First-principles data

ordered CdS0.2Se0.8 [I-4m2, tetragonal] was studied in PBEsol, where its bulk modulus B_0 equals 54 GPa.
Within mBEEF, Nb3Se [Pm-3n, cubic] is found to have a near-Fermi-level density of states (DOS, window half-width ≈ 0.4 eV) of 0.508 states/eV per atom.
Se on the Al site (Se_Al) in silver aluminium oxide (AgAlO2) [Pna21, orthorhombic] (1 out of 8) was studied in r2SCAN, where its calculated maximum gap around the Fermi energy equals 1.262 eV and its calculated HOMO-LUMO gap equals 0.000 eV. As measured, undoped AgAlO2 (Pna21) has a band gap of 2.83 eV.
Vanadium on the Ti site in TiMoGe4 [C2/m, monoclinic] (1 out of 6) was studied in optB88-vdW, where its near-Fermi-level density of states (DOS, window half-width ≈ 0.4 eV) equals 0.390 states/eV per atom.
Au on the Cu site (Au_Cu) in 3R-ScCuO2 (Au doping level: 12.5%) was studied in HSE06, where its calculated maximum gap around the Fermi energy equals 3.497 eV and its calculated HOMO-LUMO gap equals 3.497 eV. When undoped ScCuO2 (3-layer polytype, R-3m) is measured, the optical gap is 3.88 eV (powder, UV-vis absorption spectra).
Ca3Pd2Au(010) surface [Cmmm, orthorhombic] (14.8 Å thick) was studied in PET-OMat-S (machine-learned potential), where its surface energy γ equals 0.63 J/m2.
In substituting for Cu in CuTi2Te4 [I41/amd] (1 in 4) was studied in MACE-MPA-0 (machine-learned potential), where its energy of substitution equals 0.24 eV.
Within r2SCAN, neutral antisite Te on the Pt sublattice (Te_Pt) (next to 2 Ag and 4 Te) in Pt2AgTe3 [P-3m1, trigonal] (cell size N_atoms = 36) is found to have a near-Fermi-level density of states (DOS, window half-width ≈ 0.4 eV) of 0.251 states/eV per atom.
A neutral missing Si atom (v_Si) (site 2 of 3) in ordered Ge1.5Si1.5C [Pmm2, orthorhombic] (cell size N_atoms = 32) was studied in BLYP, where its near-Fermi-level density of states (DOS, window half-width ≈ 0.4 eV) equals 0.149 states/eV per atom.
Within LDA, BaMn2C2(101) surface [I4/mmm, tetragonal] (10.2 Å thick) is found to have an electron work function of 3.44 eV.
A two-dimensional (2D) nanosheet of Ti2VSe6 [C2/m, monoclinic] (1-layer-thick film) was studied in PBEsol+DMFT, where its max. long-lived d moment (PM state) equals 1.121 μ_B, its largest instantaneous d-shell moment m_inst equals 2.036 μ_B and its quasiparticle mass enhancement factor m*/m_b equals 1.839.
Within LDA, Rb2NaMnF6 [I4/mmm] is found to have a maximum atom-resolved spin moment of 3.811 μ_B.